Calculated properties

Ga2CdTe4 (P-42m)
functional: r²SCAN+rVV10
volume per atom: 32.0 A^3/atom
lab value: Ga2CdTe4 (I-4): volume = 31.32 Å³/atom (diffraction)

CaPtCd (P-62m)
functional: r²SCAN
volume per atom: 22.0 A^3/atom

Sn2ZrO6 (P-31m)
functional: r²SCAN
volume per atom: 12.2 A^3/atom

ZrOF2·2H2O (Pnnm)
functional: r²SCAN+rVV10
volume per atom: 10.2 A^3/atom

AlGaSb2 (I-42d)
functional: HSE
volume per atom: 29.1 A^3/atom

YSeI (Pmmn)
functional: GGA-PBE
volume per atom: 40.8 A^3/atom

AcPd3H (Pm-3m)
functional: r²SCAN
volume per atom: 16.4 A^3/atom

Hg3B2O6 (R-3c)
functional: r²SCAN+rVV10
volume per atom: 13.2 A^3/atom
lab value: volume = 13.55 Å³/atom (293 K, diffraction)

2H-MoSe2 (P63/mmc)
functional: r²SCAN+D4
volume per atom: 21.3 A^3/atom

CuSb2Te2I (P-3m1)
functional: r²SCAN
volume per atom: 31.4 A^3/atom

NbMgC2O5 (C2/m)
functional: r²SCAN+rVV10
volume per atom: 12.7 A^3/atom

Pt2YSi2 (P4/nmm)
functional: r²SCAN
volume per atom: 17.1 A^3/atom

LuZn2Al (Fm-3m)
functional: GGA-PBE
volume per atom: 17.8 A^3/atom

Pd3Sb (Fm-3m)
functional: r²SCAN
volume per atom: 16.4 A^3/atom

Ti2CS (P63/mmc)
functional: r²SCAN+rVV10
volume per atom: 12.4 A^3/atom
lab value: volume = 12.49 Å³/atom (diffraction)

CsNaHfF6 (F-43m)
functional: r²SCAN
volume per atom: 18.6 A^3/atom

Co2LiO4 (P2/m)
functional: HSE
volume per atom: 9.2 A^3/atom

AgSCN (R3m)
functional: r²SCAN
volume per atom: 22.7 A^3/atom
lab value: AgSCN (C2/c): volume = 17.71 Å³/atom (diffraction)

Ho2Sb3Te (P4mm)
functional: r²SCAN+rVV10
volume per atom: 27.3 A^3/atom

K2Cd(SeO3)2 (R-3m)
functional: r²SCAN
volume per atom: 16.1 A^3/atom
lab value: volume = 16.14 Å³/atom (298 K, diffraction)

AlTi4Si7 (I-4m2)
functional: r²SCAN
volume per atom: 14.3 A^3/atom

rock-salt PbTe (Fm-3m)
functional: r²SCAN+rVV10
volume per atom: 34.3 A^3/atom
lab value: volume = 29.18 Å³/atom (diffraction)

InCu3Pd4 (Im-3m)
functional: r²SCAN
volume per atom: 14.3 A^3/atom

BaKI3 (Pnma)
functional: r²SCAN+rVV10
volume per atom: 43.6 A^3/atom

ZrHg4Cl5 (Amm2)
functional: r²SCAN+rVV10
volume per atom: 29.6 A^3/atom

Ca4BiO10B3 (Cm)
functional: r²SCAN
volume per atom: 12.8 A^3/atom

Bi2S3 (R-3m)
functional: r²SCAN+D4
volume per atom: 26.5 A^3/atom
lab value: Bi2S3 (Pnma): volume = 25.11 Å³/atom (diffraction)

half-Heusler CdCuSb
functional: r²SCAN+rVV10
volume per atom: 20.6 A^3/atom

Hg3Ag (Pm-3m)
functional: r²SCAN
volume per atom: 21.9 A^3/atom

BeKF3 (Pnma)
functional: r²SCAN+rVV10
volume per atom: 13.9 A^3/atom

Al2CoY (Cmcm)
functional: r²SCAN
volume per atom: 17.6 A^3/atom

PbLi3I5 (Cm)
functional: r²SCAN+rVV10
volume per atom: 32.6 A^3/atom